Calculated properties

When AlCu2Si (space group No. 225) is calculated with HSE06 hybrid DFT, the volume is 13.5 Å³/atom.

We ran DFT (PBEsol) on MgCu2SiTe4 (space group I-42m) and found that its volume is 27.3 Å³/atom.

We ran MACE-MPA-0 (machine-learned potential) on CuY2Mg (space group No. 123) and found that its volume is 24.4 Å³/atom.

When Rh3Ir (space group Pm-3m) (+1.5% uniaxial strain along [001]) is calculated with DFT (PBEsol), the volume is 13.7 Å³/atom.

When Al3Ni2Ti (space group No. 123) is calculated with OFR2, the volume is 13.0 Å³/atom.

We ran DFT (PBEsol) on ZnHg2Se2Te (space group No. 119) and found that its volume is 28.2 Å³/atom.

We ran BEEF-vdW on Pt5Zn (space group No. 12) and found that its volume is 15.7 Å³/atom.

We ran DFT-LDA on TlAsF6 (space group No. 148) and found that its volume is 13.8 Å³/atom.

We ran DFT-LDA on GaBAsSb (space group No. 25) and found that its volume is 20.2 Å³/atom.

When PtBiIn3 (space group No. 8) is calculated with DFT (PBEsol), the volume is 26.1 Å³/atom.

We ran DFT (PBEsol) on GeHfO3 (space group R3m) and found that its volume is 14.0 Å³/atom.

We ran DFT-LDA on RhSrLiF6 (space group No. 149) and found that its volume is 13.1 Å³/atom.

When CsCl-type FeSi (ε_biax = +1% in the (001) plane) is calculated with DFT-LDA, the volume is 10.1 Å³/atom.

When InCuCd2Se4 (space group No. 8) is calculated with SG4, the volume is 26.1 Å³/atom.

We ran MS0 on Cd4PdSr (space group No. 216) and found that its volume is 22.1 Å³/atom.

When CoRh2Ni3Zn6 (space group Immm) is calculated with SOGGA, the volume is 11.9 Å³/atom.

When Al2In2N3As (space group No. 8) is calculated with BEEF-vdW, the volume is 16.2 Å³/atom.

When SiO2 (space group No. 33) is calculated with r2SCAN meta-GGA (remark: doubtful: two programs disagree under PBEsol), the volume is 14.7 Å³/atom. In the lab, SiO2 (P3221) shows a volume of 12.56 Å³/atom (298 K, diffraction).

We ran r²SCAN+D3(BJ) on CuAg2AsSe4 (space group No. 82) and found that its volume is 23.9 Å³/atom.

When Cu2SrSe2 (space group No. 164) is calculated with DFT-LDA, the volume is 19.7 Å³/atom.

When ZnCd3S4 (space group No. 156) is calculated with r2SCAN meta-GGA, the volume is 23.9 Å³/atom.

When Si (space group No. 11) (under 4 GPa) is calculated with modified Tersoff (force field), the volume is 19.8 Å³/atom. Experimentally, Si (Fd-3m) at ambient pressure has a volume of 20.02 Å³/atom (298 K, diffraction).

We ran PET-MAD-S 1.6 (machine-learned potential) on orthorhombic AlYO3 (ε_biax = -0.8% in the (001) plane) and found that its volume is 10.1 Å³/atom. When unstrained AlYO3 (P63/mmc) is measured, the volume is 12.34 Å³/atom (diffraction).

We ran PET-OMAD-S (machine-learned potential) on Zn3AsI3 (space group No. 6) and found that its volume is 30.2 Å³/atom.